First-principles data

Ti2ZnCdMg4 intermetallic (P4/mmm, tetragonal), 1 + 1 superlattice | SevenNet-0 (machine-learned potential) (remark: not the ground state) | stiffness matrix element C44: 23.44 GPa | VRH Poisson's ratio: 0.384
Co2PtNi3 intermetallic (P3m1, trigonal) | PBEsol | cell parameter a: 2.554 Å | c lattice constant: 12.17 Å | theoretical density: 11.81 g/cm3 | mean distance to the closest neighbouring atom: 2.459 Å | mean nearest-neighbour (NN) distance of platinum for a coordination number of 12: 2.593 Å
MgCdY6Al4 intermetallic (P4/mmm, tetragonal), 1 + 1 superlattice | WC | electronic density of states near the Fermi level (within about 0.4 eV): 0.605 states/eV per atom
SrPbBr (strontium lead bromide) (R-3m, rhombohedral) | PBEsol | formation energy from the elements: -1.3 eV/atom
Zr2Fe7 intermetallic (C2/m, monoclinic) | PBEsol | magnetic moment per atom: 1.4 Bohr magnetons per atom
NbSeTe, two-dimensional structure, two layers, parallel, Se over Nb | r2SCAN+D3(BJ) | computed bandgap: 0.0 eV
M-fergusonite lutetium niobate | PBEsol | volume: 12 Å³ per atom
SrMg2InO (P4/mmm) | MACE-MPA-0 (machine-learned potential) | Hill-averaged shear modulus GH: 25.50 GPa | polycrystalline Young's modulus (Hill): 66.56 GPa | stiffness matrix element C11: 67.38 GPa | stiffness matrix element C12: 57.76 GPa | stiffness matrix element C13: 39.05 GPa | stiffness matrix element C33: 108.2 GPa
ZrHfCSe (P-6m2, hexagonal) | N12 | electronic density of states near the Fermi level (within about 0.4 eV): 0.208 states/eV per atom
NiSnN2 (nickel tin nitride) (I-42d, tetragonal) | PBEsol | volume: 13 Å³ per atom
InSeH (Pm, monoclinic) | r2SCAN+D3(BJ) | volume: 24 Å³ per atom
Pd4La2Sb2AsP (P-4m2, tetragonal), 1 + 1 superlattice | HSE06 | formation energy from the elements: -1.1 eV/atom
CaMg2Sb2 (I4/mmm) | LDA | reflectivity R(λ = 589 nm): 50.74 % | optical constant n at 589 nm: 5.046 | extinction coefficient at 589 nm: 2.103 | optical constant n at 193 nm: 0.526 | extinction coefficient at 193 nm: 2.084
YGaGe (yttrium gallium germanide) (P2/m, monoclinic), 1 + 1 superlattice | r2SCAN | theoretical density: 5.846 g/cm3 | mean distance to the closest neighbouring atom: 2.633 Å | cell parameter a: 6.261 Å | unit-cell parameter b: 4.028 Å | c lattice constant: 10.69 Å | conventional unit-cell parameter β: 103.0 deg
LaAu4Ag (F-43m) | r2SCAN | cell parameter a: 7.893 Å | theoretical density: 13.97 g/cm3 | mean distance to the closest neighbouring atom: 2.939 Å | mean nearest-neighbour (NN) distance of silver for a coordination number of 16: 3.307 Å
hcp Ta (P63/mmc) | HSE06 | computed bandgap: 0.0 eV; vs measured: Ta (Im-3m): band gap = 0 eV (a metal, no gap)